Simulation summary

Calculations on Ag9InSn2 (space group P-6m2) (+2.4% biaxial strain in the (11-20) plane) with PET-OMat-S (machine-learned potential) yield an average volume per atom of 20.3 A^3/atom.

With SevenNet-l3i5 (machine-learned potential), we obtain for LuYTa2O8 (space group C2) an average volume per atom of 12.3 A^3/atom.

Calculations on CdGeSb2Te5 (space group P3m1) (under biaxial strain of -2% in the (0001) plane) with rev-vdW-DF2 yield an average volume per atom of 29.8 A^3/atom.

With GFN1-xTB (tight binding), we obtain for Sn3GeSi (space group R3m) (under biaxial strain of -2% in the (0001) plane) an average volume per atom of 28.6 A^3/atom.

With PET-OMat-S (machine-learned potential), we obtain for NbZrCrN3 (space group I4mm) (under biaxial strain of +0.5% in the (001) plane) an average volume per atom of 11.0 A^3/atom.

With DFT (PBE), we obtain for AgSn2Sb2 (space group P-3m1) (pressure: 2 GPa) an average volume per atom of 24.7 A^3/atom.

Calculations on Hg2SSe (space group Cm) with PET-OMAD-S (machine-learned potential) yield an average volume per atom of 27.0 A^3/atom.

Calculations on CoAl3 (space group Pm-3m) (-1.5% strain applied along the [111] axis) with DFT (PBEsol) yield an average volume per atom of 13.2 A^3/atom.

With SevenNet-l3i5 (machine-learned potential), we obtain for Al4PAs2Sb (space group R3m) an average volume per atom of 24.4 A^3/atom.

With SCAN, we obtain for TaC (space group P63/mmc) an average volume per atom of 12.9 A^3/atom. As measured, TaC (Fm-3m) has a volume of 11.04 Å³/atom (diffraction).

With MACE-MPA-0+D3(BJ) (machine-learned potential), we obtain for β-Si3N4 (space group P63/m) (P63 before optimization) an average volume per atom of 10.4 A^3/atom. Experimentally, it has a volume of 10.42 Å³/atom (diffraction).

With PET-OMat-S (machine-learned potential), we obtain for Ta2Nb3TiC6 (space group Pm) (-1.2% uniaxial strain along [010]) an average volume per atom of 11.1 A^3/atom.

Calculations on Re3P (space group I-42m) with r2SCAN meta-GGA yield an average volume per atom of 14.0 A^3/atom.

Calculations on wurtzite InP (space group P63mc) with DFT-LDA yield an average volume per atom of 24.9 A^3/atom. In experiments on InP (F-43m), the volume is 25.41 Å³/atom (diffraction).

Calculations on Nb4V2C3N3 (space group P3m1) (under biaxial strain of +3% in the (11-20) plane) with PET-OMat-S (machine-learned potential) yield an average volume per atom of 10.9 A^3/atom.

Calculations on orthorhombic tridymite (SiO2) (space group C2221) with DFT (PBE) yield an average volume per atom of 15.5 A^3/atom. Measurements on SiO2 (C2221) find a volume of 15.08 Å³/atom (diffraction).

With rev-vdW-DF2, we obtain for Sn2S3Se (space group P3m1) an average volume per atom of 24.0 A^3/atom.

Calculations on IrCu2Al6 (space group P2/m) (pressure: 4 GPa) with DFT (PBEsol) yield an average volume per atom of 15.8 A^3/atom.

Calculations on SnGeO2 (space group Cm) with vdW-DF-cx yield an average volume per atom of 16.1 A^3/atom.

With revTPSS, we obtain for L12 Ni3Ge an average volume per atom of 10.8 A^3/atom.

Calculations on Ga4As3Sb (space group Pmm2) with r2SCAN meta-GGA yield an average volume per atom of 24.2 A^3/atom.

Calculations on Fe2CoNi (space group I4/mmm) with DFT (PBEsol) yield an average volume per atom of 10.8 A^3/atom.

Calculations on wurtzite GaAs (space group P63mc) (at 2 GPa) with bond-order (force field) yield an average volume per atom of 22.1 A^3/atom. Experiment gives GaAs (F-43m) at ambient pressure a volume of 22.59 Å³/atom (diffraction).

Calculations on B1 TiC with DFT (PBEsol) yield an average volume per atom of 9.9 A^3/atom. In the lab, TiC (Fm-3m) shows a volume of 10.13 Å³/atom (diffraction).

With PET-MAD-S 1.6 (machine-learned potential), we obtain for tetragonal PbTiO3 (space group P4mm) (under biaxial strain of +1.6% in the (110) plane) an average volume per atom of 13.4 A^3/atom. As measured, unstrained PbTiO3 (P4mm) has a volume of 12.66 Å³/atom (90 K, diffraction).

With DFT (PBEsol), we obtain for Zn2SSe (space group P3m1) (P3m1 site ordering, fraction of unlike pairs = 38%) an average volume per atom of 20.8 A^3/atom.

With PET-OMat-S (machine-learned potential), we obtain for MgS3 (space group P-421m) (remark: doubtful: it relaxed to a cell whose proportions differ from the given one's by over 8%) an average volume per atom of 26.0 A^3/atom.

Calculations on Al2O3 (space group R3m) (pressure: 7.5 GPa) with DFT (PBEsol) yield an average volume per atom of 8.8 A^3/atom. In the lab, Al2O3 (R-3c) at ambient pressure shows a volume of 8.47 Å³/atom (300 K, diffraction).

With DFT (PBE), we obtain for B2 AuMg (space group Pm-3m) an average volume per atom of 18.1 A^3/atom. Measurements on AuMg (Pm-3m) find a volume of 17.31 Å³/atom (diffraction).

With DFT (PBEsol), we obtain for InAl3O6 (space group R-3) (R3 site ordering, fraction of unlike pairs = 12%) an average volume per atom of 9.5 A^3/atom.

With PET-OMAD-S (machine-learned potential), we obtain for TiWN2 (space group P-6m2) an average volume per atom of 9.8 A^3/atom.

With r2SCAN meta-GGA, we obtain for Sc2BiAlO6 (space group P-6m2) an average volume per atom of 12.9 A^3/atom.